Simulation summary

r2SCAN+rVV10 gives BiCsSn (No. 156) a V/N of 42.5 Å³ per atom.
r2SCAN+U gives GdV2O4 (Fddd) a mass per unit volume of 6.66 g cm⁻³ and a formation energy ΔEcp relative to the most competing phases of 54 meV atom⁻¹.
HSE06 gives delafossite AgO2Sc a calculated minimum direct energy gap of 4.16 eV, a calculated band gap with SOC of 3.53 eV, a mass per unit volume of 5.54 g cm⁻³ and a formation energy ΔEcp relative to the most competing phases of -28 meV atom⁻¹. In experiments on it, the optical gap is 3.8 eV (powder, diffuse reflectance).
r2SCAN, quasi-harmonic to first order gives BHf2PtRh5 (No. 107) an average linear CTE at 300 K (r2SCAN) of 7.6 ×10⁻⁶ K⁻¹, a linear thermal expansivity α averaged from 300 K to 1000 K using the r2SCAN meta-GGA of 8.2 ×10⁻⁶ K⁻¹, an average Grüneisen parameter at 300 K (r2SCAN) of 2.08 and a (∂P/∂T)_V at 300 K (r2SCAN) of 5.50 MPa/K.
r2SCAN predicts that BaMg4N4Sr (No. 164) has a mass per unit volume of 4.18 g cm⁻³, a formation energy ΔEcp relative to the most competing phases of 41 meV atom⁻¹ and an energy of cohesion of 3.79 eV/atom.
r2SCAN gives a (001)-oriented Al3Be2Mn2Rh5Se16 surface (No. 10) a surface energy of 0.61 J m⁻².
r2SCAN gives Fe6Sb5Ta4Ti (No. 160) a V/N of 16.4 Å³ per atom.
r2SCAN predicts that Sc3Al8Ge (C2/m) has a K0 of 91 GPa.
HSE06 gives AlGaLa2O6 (No. 148) a calculated minimum direct energy gap of 5.96 eV, a mass per unit volume of 6.92 g cm⁻³ and a formation energy ΔEcp relative to the most competing phases of 12 meV atom⁻¹.
r2SCAN predicts that As2CsZn2 (No. 139) has an enthalpy of formation of -0.44 eV/atom.
r2SCAN+U gives Co7O8 (No. 1) (remark: the magnetic order is undecided) a magnetic moment of 0.03 μB/atom.
HSE06 fit to orders predicts that nickel orthotitanate (No. 227) (transition: Curie) has a Curie-Weiss temperature from HSE06 energy mapping of 14 K.
r2SCAN predicts that B3CaLuO7 (No. 35) has a magnetic moment of 0.00 μB/atom.
r2SCAN gives HfTa2Nb (F-43m) a calculated Eg of 0.00 eV.
r2SCAN predicts that the (001) surface of Mg2Re4Si5 (Ibam) has a WF of 4.12 eV.
HSE06 predicts that GeSn5 (No. 68) (temperature: 300) has a BTE-predicted c-direction phonon thermal conductivity κph at 300 K in HSE06 of 8.58 W m-1 K-1.